Benchmark for SrGa2Si2O8 feldspar

Volume: calculated: r²SCAN 14.06 Å³/atom | lab: 13.97 Å³/atom (diffraction)